DFT (r2SCAN) predicts that YScIn2N4 (Pm) (+3% (001) biaxial strain) has a calculated bandgap energy of 1.36 eV. DFT (r2SCAN) gives a freestanding sheet of PbHgSe2 (isotropic in-plane strain of +0.75%) (remark: without LO-TO splitting) a top zone-centre optical mode of 160 1/cm. DFT (PBEsol) predicts that lithium aluminide (LiAl) (Fd-3m) (at the lattice parameters of LiIn) (remark: without LO-TO splitting) has a top zone-centre optical mode of 280 1/cm. SevenNet-l3i5+D3(BJ) (machine-learned potential) predicts that rock-salt ZnO (Fm-3m) (+2% uniaxial strain along [110]) (remark: without LO-TO splitting) has a top zone-centre optical mode of 253 1/cm. In experiments on unstrained ZnO (P63mc), the highest zone-centre phonon is 551.7 cm⁻¹ (single crystal, 10 K, inelastic neutron scattering).